Calculated properties

trigonal Ge2Si9C (P3m1, #156) / PET-MAD-S 1.6 (machine-learned potential) / volume: 18.9 Å³ per atom
hexagonal KCo2Ga9 (P6/mmm, #191) / MACE-MPA-0 (machine-learned potential) / shear modulus (Hill average): 29.58 GPa / Young's modulus (Hill average): 75.89 GPa / elastic constant C11: 104.0 GPa / elastic constant C12: 53.39 GPa / elastic constant C13: 34.24 GPa / elastic constant C33: 81.78 GPa
Ga6PAs5 (P3m1) / r²SCAN / lattice constant a: 3.968 Å / lattice constant c: 19.64 Å / density: 5.109 g/cm³ / mean distance to the nearest neighbour: 2.427 Å / shortest distance from As to its first shell of neighbours: 2.440 Å / longest distance from As to its first shell of neighbours: 2.464 Å
TiNbN2 (P4/mmm), -2.4% biaxial strain in the (001) plane, other dimensions held / GGA-PBEsol / density of states within about 0.2 eV of the Fermi level: 0.428 states/eV per atom / mean Fermi velocity: 8.168 10⁵ m/s / energy relative to the unstrained cell: 31.16 meV/atom / mean in-plane stress, positive in tension: -22.19 GPa
tetragonal ordered AlAs0.5Sb0.5 (P-4m2, #115) / GGA-PBE / computed smallest direct gap: 0.673 eV
Na3PaF8 (I4/mmm), -1.2% uniaxial strain along [001] / r²SCAN / static dielectric constant: 6.0
trigonal SnGe2C (P3m1, #156) / rev-vdW-DF2 / lattice constant a: 3.201 Å / lattice constant c: 8.724 Å / density: 5.918 g/cm³ / mean distance to the nearest neighbour: 2.182 Å
tungstenite (tungsten disulfide) (P6_3/mmc, #194), (0001) biaxial strain, ε = -1.5% / LDA (VWN) / mean electron effective mass: 0.51 electron masses
Cu3AsS4 (Pmn21), -0.8% biaxial strain in the (001) plane / r²SCAN / longest distance from S to its first shell of neighbours: 2.297 Å / strain normal to the (001) plane: 0.439 %
trigonal ordered Mg2Ge0.5Si0.5O4 (P3m1, #156), uniaxial strain ∥ [0001]: -1.6% / GGA-PBEsol / mean transverse strain: 0.436 %
orthorhombic ordered Mg0.75Cd0.25F2 (Cmmm, #65), uniaxial strain ∥ [100]: +4.5% / vdW-DF / mean electron effective mass: 0.58 electron masses
Tm6Hf3V4Pt (P63/mmc) / GGA-PBE / formation energy: 0.03 eV per atom
BN, sheet, -2.4% uniaxial strain along a shortest lattice vector / r²SCAN / lowest optical phonon at the zone centre (negative if imaginary): 824.1 cm⁻¹
tetragonal Mg2HfSnO6 (I4/m, #87) / MACE-MPA-0 (machine-learned potential) / lowest optical phonon at the zone centre (negative if imaginary): -276.3 cm⁻¹
Y2ZnZrO6 (P21/c) / GGA-PBE (remark: doubtful) / mean electron effective mass: 1.13 electron masses
tetragonal SrPbGe2O6 (P4/mmm, #123) / LAK (remark: doubtful: it includes the strain energy of another functional's geometry) / formation energy: -2.02 eV per atom
tetragonal ordered Ca0.5Ba0.5ZrO3 (P4mm, #99) / LDA (remark: doubtful) / hole mass (harmonic mean over directions): 1.671 m_e
trigonal ZnCdHgSe3 (P3m1, #156) / r²SCAN / elastic constant C13: 38.50 GPa / elastic constant C33: 96.42 GPa / elastic constant C44: 15.11 GPa / Poisson's ratio (Hill average): 0.354 / longitudinal speed of sound in a polycrystal: 3.498 km/s / transverse speed of sound in a polycrystal: 1.663 km/s
B2 ruthenium aluminide / PET-MAD-S 1.6 (machine-learned potential) / shear modulus (Hill average): 107.9 GPa / Young's modulus (Hill average): 274.4 GPa / elastic constant C11: 316.9 GPa / elastic constant C12: 141.8 GPa / elastic constant C44: 124.0 GPa / Poisson's ratio (Hill average): 0.272 [experiment: shear modulus = 106 GPa (polycrystal, experimental column of Table 8), Young's modulus = 267 GPa, Poisson's ratio = 0.28 (polycrystal, experimental column of Table 8)]
monoclinic ordered Cd0.25Zn0.75Se0.5Te0.5 (Pm, #6) / r²SCAN / density: 5.559 g/cm³ / mean distance to the nearest neighbour: 2.534 Å / lattice constant a: 5.964 Å / lattice constant b: 4.226 Å / lattice constant c: 8.552 Å / β of the conventional cell: 90.25 °
rhombohedral BiSbSe3 (R3m, #160) / PBE+D4 / volume: 27.3 Å³ per atom
trigonal ordered Mg0.5Zn0.5O (P3m1, #156), (0001) biaxial strain, ε = +1% / rigid-ion Morse (force field) / energy relative to the unstrained cell: 1.037 meV/atom / mean in-plane stress, positive in tension: 1.345 GPa
monoclinic ZrSnSe4 (P2/m, #10) / LDA (remark: without LO-TO splitting) / highest zone-center phonon frequency: 249 cm⁻¹
hexagonal Pb2CGe (P6_3mc, #186), uniaxial strain ∥ [1-100]: +2.4% / GGA-PBE / density of states within about 0.2 eV of the Fermi level: 0.395 states/eV per atom / energy relative to the unstrained cell: 1.899 meV/atom / uniaxial stress, positive in tension: 1.040 GPa
monoclinic Cs2BiVO4 (C2, #5) / PBE+U / net magnetic moment: 0.25 μB per atom
tetragonal Cs2HgF4 (I4/mmm, #139), under biaxial strain of +3% in the (001) plane, other dimensions fixed / PBE+D3(BJ) / energy relative to the unstrained cell: 9.570 meV/atom / mean in-plane stress, positive in tension: 2.095 GPa
rhombohedral NaSbTe2 (R-3m, #166) / GGA-PBEsol / density: 5.377 g/cm³ / mean distance to the nearest neighbour: 3.100 Å / lattice constant a: 4.357 Å / lattice constant c: 22.53 Å / shortest distance from Na to another atom: 3.224 Å [experiment: NaSbTe2 (cubic, Fm-3m): density = 5.24 g/cm³ (X-ray density, metastable, quenched)]
rhombohedral Zr3Ge3N8 (R3, #146) / PET-OMat-S (machine-learned potential) / volume: 13.8 Å³ per atom
Hf3TiN4 (Pm-3m), on the lattice of Hf3ZrN4 / PW91 / density of states within about 0.2 eV of the Fermi level: 0.409 states/eV per atom
orthorhombic Fe3Co5 (Pmm2, #25) / r²SCAN / density of states within about 0.2 eV of the Fermi level: 0.610 states/eV per atom / spin polarisation near the Fermi level: -56.90 % / largest spin moment on one atom: 3.011 μB
Ti3Zn (Pm-3m), on the lattice of Ti3Au / r²SCAN / mean Fermi velocity: 1.896 10⁵ m/s / shear modulus (Hill average): 51.03 GPa / Young's modulus (Hill average): 130.8 GPa / elastic constant C11: 159.9 GPa / elastic constant C12: 69.30 GPa / elastic constant C44: 55.24 GPa
rock salt calcium sulfide (Fm-3m, #225) / GGA-PBE / volume: 23.4 Å³ per atom [experiment: volume = 23.03 Å³/atom (diffraction)]